[PET-MAD-S 1.6+D3(BJ) (machine-learned potential)] AuLiBrI (No. 156): lowest optical phonon frequency at Γ (imaginary shown as negative) = -36.87 1/cm
[MACE-MPA-0 (machine-learned potential)] MoSi2C3 (No. 44), -1.5% [100] uniaxial strain: E_strained − E_unstrained = 2.253 meV per atom, uniaxial normal stress (compression negative) = -4.214 GPa
[DFT-PBEsol] BaS (P63/mmc), started as wurtzite: lowest optical phonon frequency at Γ (imaginary shown as negative) = 62.92 1/cm, direction-averaged optical dielectric constant = 3.967, orientationally averaged refractive index in the long-wavelength limit = 1.992, birefringence n∥ − n⊥ relative to the optic axis = 0.129; vs measured: BaS (Fm-3m): refractive index 2.155 (at 589 nm); BaS (rock-salt, Fm-3m): electronic permittivity 4.5
[WC] face-centered cubic platinum: D(E) averaged from about 0.2 eV below to about 0.2 eV above EF = 1.865 states/eV per atom, Fermi-surface average of vF = 4.155 10⁵ m/s
[WC] Y6AlC2Pb (No. 123), -1% (001) biaxial strain: DOS(EF) = 0.313 states/eV per atom, E_strained − E_unstrained = 3.269 meV per atom, average in-plane stress (tensile positive) = -2.228 GPa
[rVV10] WZr2TiSi4 (No. 6), lattice parameters set to HfZr2TiSi4 values: D(E) averaged from about 0.2 eV below to about 0.2 eV above EF = 0.579 states/eV per atom
[HSE06@PBE] Sn2OS (No. 115), lattice parameters set to Pb2OS values: theoretical band gap Eg = 0.73 eV
[DFT-r2SCAN] Ga7AlP3As5 (Cm), +3% uniaxial strain along [001]: theoretical band gap Eg = 1.00 eV
[DFT-PBEsol] LiGdSe2 (R-3m): lattice constant a = 4.055 Å, c = 19.10 Å, ρ = 5.899 g/cm^3, avg. NN distance rNN = 2.819 Å
[DFT-PBEsol] ordered Hf1.5Zr1.5N2 (No. 8): D(E) averaged from about 0.2 eV below to about 0.2 eV above EF = 0.457 states/eV per atom
[DFT-PBE] GeSiN2O (No. 9), at p = 6 GPa: theoretical band gap Eg = 3.81 eV
[DFT-PBE] cadmium aluminum selenide (No. 227): formation energy from the elements = -0.77 eV/atom
[DFT-PBEsol] ordered Ge0.875Sn0.125 (No. 31): G_Hill = 39.59 GPa, Hill-averaged Young's modulus = 98.08 GPa, ν_VRH = 0.239, Vickers hardness predicted by an empirical model = 5.979 GPa, aggregate compressional wave velocity VP = 4.633 km/s, polycrystalline transverse sound velocity = 2.715 km/s
[DFT-PBEsol] LiPbBi (F-43m) (remark: without LO-TO splitting): highest Γ-point phonon frequency = 195 1/cm
[DFT-r2SCAN] HfPtPd2Ge2 (P2/m): theoretical band gap Eg = 0.00 eV
[DFT (LDA)] rutile (titanium dioxide), -1% (001) biaxial strain: theoretical direct band gap = 1.773 eV; vs measured: unstrained TiO2 (rutile, P42/mnm): smallest direct gap 3.2 eV
[PET-OMAD-S (machine-learned potential)] CaInGe (No. 189): elastic stiffness constant C44 = 20.43 GPa, ν_VRH = 0.333, aggregate compressional wave velocity VP = 3.723 km/s, polycrystalline transverse sound velocity = 1.863 km/s, ΘD (elastic) = 215.9 K
[PET-OMat-S (machine-learned potential)] Nb3CN2 (No. 187), -4.5% (0001) biaxial strain, out-of-plane dimension fixed: E_strained − E_unstrained = 110.5 meV per atom, average in-plane stress (tensile positive) = -38.70 GPa
[DFT-r2SCAN] TaSn4S9Se (P3m1) (remark: doubtful: it includes the strain energy of another functional's geometry): formation energy from the elements = -0.58 eV/atom
[SevenNet-l3i5 (machine-learned potential)] NaCuO2 (Cmcm): average volume per atom = 13.8 Å3/atom; vs measured: NaCuO2 (C2/m): volume 11.45 Å³/atom (diffraction)
[B3LYP] Ga3PAsSb (Imm2), on the lattice of In3PAsSb (remark: doubtful: the run may have ended in a false, metastable or unconverged electronic or spin state): theoretical band gap Eg = 0.33 eV
[DFT-PBE] TaSSe (No. 164), 25% unlike-species pairs, P-3m1 ordering (remark: doubtful): D(E) averaged from about 0.4 eV below to about 0.4 eV above EF = 0.641 states/eV per atom
[vdW-DF-cx] SrAl2Se4 (Cccm) (remark: doubtful): mh* (harmonic average over directions) = 0.684 m_e
[DFT-r2SCAN] Mo2Ta2Se3Te5, sheet, on the lattice of Mo2V2Se3Te5 (remark: doubtful): workfunction = 4.73 eV
[revTPSS] ordered Sn0.5Ge0.5O2 (No. 30), -3% (001) biaxial strain (remark: doubtful): mh* (harmonic average over directions) = 0.827 m_e
[DFT-PBE] ordered Ge0.125Si0.875 (No. 35), at p = 3 GPa: longest Si bond length in the first coordination shell = 2.425 Å, volumetric strain = -3.513 %
[SevenNet-0 (machine-learned potential)] InGaSSe, sheet (remark: without LO-TO splitting): highest Γ-point phonon frequency = 267 1/cm
[DFT-PBE] ordered PbZr0.5Hf0.5O3 (No. 123) (remark: doubtful): electron effective mass = 0.28 m_e
[SevenNet-0 (machine-learned potential)] Zr3NbC4 (No. 166), +1.2% [1-100] uniaxial strain: average volume per atom = 12.8 Å3/atom
[PET-OMat-S (machine-learned potential)] La2CoFeO6 (Fm-3m): aggregate compressional wave velocity VP = 6.542 km/s, polycrystalline transverse sound velocity = 3.686 km/s, ΘD (elastic) = 539.6 K
[DFT-PBE] PdPtSi2 (P21/m): average volume per atom = 15.2 Å3/atom
[DFT (LDA)] HfFe6Ga6 (No. 71), +1.5% (001) biaxial strain: lattice constant a = 4.936 Å, unit cell dimension b = 8.235 Å, c = 8.285 Å, ρ = 9.190 g/cm^3, avg. NN distance rNN = 2.471 Å, minimum first-shell distance around Fe = 2.412 Å